1. CoAu [P4/nmm]: PBEsol+SOC net magnetic moment 0.8 μB per atom
2. Pd5ZnAs [P4/mmm], on the lattice of Pd5ZnP: r²SCAN+D3(BJ)-ATM density of states within about 0.2 eV of the Fermi level 0.338 states/eV per atom
3. rock-salt TaC [Fm-3m], +4.5% uniaxial strain along [110]: r2SCAN volume 11 Å³ per atom [expt.: unstrained TaC (Fm-3m): volume 11.04 Å³/atom (diffraction)]
4. CaPtAu2 [P4/mmm]: rev-vdW-DF2 volume 18 Å³ per atom
5. In4AlGaP2As4 [Cm], +1.5% biaxial strain in the (001) plane: HSE06 (remark: without LO-TO splitting) highest zone-center phonon frequency 348 cm⁻¹
6. RbIn2TlSe4 [P-6m2], ε_biax = +2% in the (10-10) plane: r2SCAN energy relative to the unstrained cell 4.851 meV/atom, mean in-plane stress, positive in tension 1.355 GPa
7. B2 CoFe, ε_biax = -2.4% in the (110) plane: HISS density of states within about 0.2 eV of the Fermi level 0.119 states/eV per atom, spin polarisation near the Fermi level 79.02 %, largest spin moment on one atom 3.399 μB, energy relative to the unstrained cell 18.75 meV/atom, mean in-plane stress, positive in tension -10.96 GPa [expt.: unstrained CoFe (Pm-3m): ordered moment 2.9 μB (for Fe, ordered alloy, neutron diffraction and magnetometer)]
8. ordered Hf0.2Zr0.8S0.6Se1.4 [P3m1]: HSE06+D3(BJ) formation energy -1.6 eV per atom
9. BaPdAgZn [R3m]: TPSS theoretical band gap 0.0 eV
10. Hg2ZnCd3Se6 [P1]: PBEsol shear modulus (Hill average) 16.36 GPa, Young's modulus (Hill average) 44.53 GPa, highest zone-centre vibration of the computed cell 202.1 cm⁻¹, energy of mixing from HgZn2Se3 and HgCd2Se3 in the Cc structure 3.620 meV/atom, Poisson's ratio (Hill average) 0.361, longitudinal speed of sound in a polycrystal 3.407 km/s
11. NaLi2P [R3m]: LDA formation energy -0.6 eV per atom
12. Mg3CdTe4 [P-43m], at 4 GPa: M11 theoretical band gap 7.3 eV [expt.: Mg3CdTe4 (alloy, F-43m): band gap 2.8 eV (film)]
13. ordered Mg0.25Cd0.25Hg0.5Te [P-42m]: MACE-MPA-0 (machine-learned potential) shear modulus (Hill average) 13.21 GPa, Young's modulus (Hill average) 35.23 GPa, highest zone-centre vibration of the computed cell 215.4 cm⁻¹, energy of mixing from MgCd3Te4 and MgHg3Te4 in the P-43m structure 0.838 meV/atom, Poisson's ratio (Hill average) 0.334, longitudinal speed of sound in a polycrystal 2.977 km/s
14. TaPt2Ag [I4/mmm]: PET-OMat-S (machine-learned potential) bulk modulus 216 GPa
15. Ba2RhPd [R3m], uniaxial strain ε = +2.25% along [1-100]: r²SCAN+rVV10 volume 37 Å³ per atom
16. FeCoNi2 [P4/mmm], ε_biax = -1% in the (001) plane: r2SCAN strain normal to the (001) plane 0.969 %